| Formula | Symmetry | System | Theory | Remark | Result | observed |
|---|---|---|---|---|---|---|
| ScZn3GaO6 | R3m | - | PBEsol | - | K0 165 GPa | - |
| Ti2MoAl5 | No. 47 | - | PBEsol | without LO-TO splitting | ω_max(Γ) 369 cm^-1 | - |
| GeSi2C2Sn | No. 156 | +3.6% shear strain between [1-100] and [11-20] | HSE06 | - | theoretical Eg 0.00 eV | - |
| Ga4Al3N5As2 | Cm | - | PET-MAD-S 1.6 (machine-learned potential) | - | ΘD (elastic) 539.3 K | - |
| Nb2Ru2CN | No. 6 | - | r2SCAN | - | volumetric mass density 9.107 g/cm^3; average nearest-neighbour interatomic distance 2.043 Å; a-axis lattice constant 4.900 Å; unit-cell edge length b 3.090 Å; c lattice constant 5.386 Å; ∠(a, c) of the conventional cell 112.2 ° | - |
| tungsten trioxide | No. 57 | -0.75% uniaxial strain along [100] | HSE06 | - | theoretical lowest direct band-gap energy E_dir 2.755 eV | unstrained WO3 (P21/c): smallest direct gap 3.5 eV (direct optical gap, photoelectrochemical) |
| ullmannite-type IrBiS | - | - | HSE06 | - | theoretical lowest direct band-gap energy E_dir 1.904 eV | - |
| tricopper arsenide | No. 182 | - | r2SCAN | - | volume 14.9 Å^3/atom | Cu3As (P-3c1): volume 13.48 Å³/atom (diffraction) |
| CaMgPd2Zn | No. 119 | - | r2SCAN | - | volume 19.5 Å^3/atom | - |
| VCo3Al2 | P4/mmm | -2.4% uniaxial strain along [001] | HSE06 | - | theoretical Eg 0.00 eV | - |
| InGaAlVAs4 | Pm | +2.4% uniaxial strain along [100], other dimensions held | r2SCAN | without LO-TO splitting | ω_max(Γ) 339 cm^-1 | - |
| MgPtAgIn | No. 216 | - | PET-OMAD-S (machine-learned potential) | without LO-TO splitting | ω_max(Γ) 238 cm^-1 | - |
| Au2AsPSe8 | P1 | - | r2SCAN+D3(BJ) | - | hole effective mass mh* harmonically averaged over directions 1.806 m_0; highest Γ-point phonon frequency of the simulation cell 466.1 cm^-1; alloy formation enthalpy from the P-1 parent compounds AuPSe4 and AuAsSe4 0.002 meV per atom | - |
| ZrNbSe4 | No. 10 | - | r2SCAN+rVV10 | - | K0 39 GPa | - |
| TaHf2W3 | No. 123 | on the lattice of TaNb2W3 | HSE06 | - | theoretical Eg 0.00 eV | - |
| RbSiH2 | No. 5 | - | r2SCAN | - | total (electronic + ionic) dielectric constant 5.4 | - |
| RbLiSe | P4/nmm | on the lattice of KLiSe | PBEsol | - | isotropic shear modulus μ (Hill approximation) 16.00 GPa; polycrystalline Young's modulus (Hill) 41.69 GPa; elastic constant C11 61.49 GPa; elastic constant C12 18.03 GPa; elastic constant C13 25.81 GPa | - |
| WMoSi2C4 | No. 156 | +1% uniaxial strain along [0001] | HISS | - | N(E) within ~0.2 eV of EF 0.223 states/eV per atom; strain energy per atom 1.733 meV per atom; uniaxial stress (+ tensile, − compressive) 5.020 GPa | - |
| KNaLiVSe4 | No. 82 | - | PBEsol | - | conduction-band effective mass 1.10 m_0 | - |
| HgZn5S3Se3 | No. 156 | - | PBEsol | without LO-TO splitting | ω_max(Γ) 328 cm^-1 | - |
| calcium chloride | No. 136 | - | r2SCAN | - | volume 28.5 Å^3/atom | CaCl2 (Pnnm): volume 28.09 Å³/atom (diffraction) |
| AuLiCuPSe4 | No. 82 | +1.5% uniaxial strain along [001], other dimensions held | PBEsol | without LO-TO splitting | ω_max(Γ) 373 cm^-1 | - |
| Cu2SiS3 | Imm2 | - | HSE06 | - | volume 17.8 Å^3/atom | - |
| MgRhAl | P-62m | - | PET-MAD-S 1.6 (machine-learned potential) | - | K0 106 GPa | - |